Simulation summary

compound; symmetry; system; method; remark; result; measured
Bi2O2Se; I4/mmm; -0.5% [100] uniaxial strain; DFT (r2SCAN); -; "unit-cell edge length c 12.30 Å; theoretical density 9.454 g/cc; mean distance to the closest neighbouring atom 2.509 Å; shortest O nearest-neighbour distance 2.313 Å; longest O bond length in the first coordination shell 2.320 Å; mean strain normal to the load axis 0.159 %"; unstrained Bi2O2Se (tetragonal layered, I4/mmm): a = 3.88, c = 12.16 Å
KScSe2; R-3m; same cell size and shape as KScS2; DFT (r2SCAN); without LO-TO splitting; highest-frequency Γ mode without LO–TO splitting 314 1/cm; -
Cs2FeGeTe4; I-42m; -; DFT (LDA); -; formation energy -0.4 eV per atom; -
TiTaMo2Ge2; P4mm; -; DFT (r2SCAN); -; lowest zone-center optical phonon frequency (negative if imaginary) 93.15 1/cm; -
Ta2GaC; R-3m; -; hybrid DFT (HSE06); -; volume 14 Å³ per atom; -
hexagonal Mg3BN3; -; -2% (0001) biaxial strain; DFT-PBEsol; -; calculated VBM–CBM gap 1.5 eV; -
RbScCdBr6; P312; -; DFT (r2SCAN); doubtful; harmonic mean of the directional hole effective masses 3.799 m₀; -
MgCuAl; Imma; -; DFT-PBEsol; without LO-TO splitting; highest-frequency Γ mode without LO–TO splitting 438 1/cm; -
WIr5Al4; P4/mmm; -; DFT-PBEsol; -; volume 14 Å³ per atom; -
Ba2SrSeO6; Fm-3m; -; evGW0@PBEsol; -; calculated VBM–CBM gap 5.1 eV; -
Cr4PtGaS8; F-43m; -; HSE12s; -; volume 18 Å³ per atom; -
SrMgAuGa; R3m; -; MACE-MPA-0 (machine-learned potential); -; volume 26 Å³ per atom; -
GeSi5; Imm2; -0.75% [010] uniaxial strain; DFT (r2SCAN); -; "a 3.873 Å; lattice constant b 11.52 Å; unit-cell edge length c 5.485 Å; theoretical density 2.890 g/cc; mean distance to the closest neighbouring atom 2.354 Å; shortest Ge nearest-neighbour distance 2.391 Å"; -
Co4Ni2Al5In; I4/mmm; -; PET-OMat-S (machine-learned potential); -; volume 12 Å³ per atom; -
HfPbGe2O8; Cmm2; -; mBEEF; doubtful: it includes the strain energy of another functional's geometry; formation energy -2.0 eV per atom; -
CaPtAs; P-6m2; -; vdW-DF2; doubtful; ⟨v_F⟩ 5.296 10⁵ m/s; -
BaAuSi; P6_3/mmc; -; DFT-PBEsol; -; volume 26 Å³ per atom; -
body-centered tetragonal ZnO; -; -; DFT-PBEsol; -; volume 12 Å³ per atom; ZnO (P63mc): volume 11.90 Å³/atom (293 K, diffraction)
Ba3As2Sb; P-62m; -; vdW-DF3-opt1; -; formation energy -1.1 eV per atom; -
Si2Sb2TeSe5; P1; -; rVV10; -; calculated E_g (direct) 0.328 eV; -
CuCdGaS3; Cm; -; hybrid DFT (HSE06); -; electron effective mass m* 0.18 m₀; -
Hf2Au2CuZnAl2; P-4m2; -; HSE12; -; calculated VBM–CBM gap 0.0 eV; -
stannite Cu2ZnGeSe4; I-42m; +2% (001) biaxial strain; HISS; -; volume 22 Å³ per atom; unstrained Cu2ZnGeSe4 (I-42m): volume 21.73 Å³/atom (diffraction)
Te; Pm-3m; external pressure of 4.5 GPa; DFT (LDA); -; volume 29 Å³ per atom; Te (P3221) at ambient pressure: volume 33.77 Å³/atom (diffraction)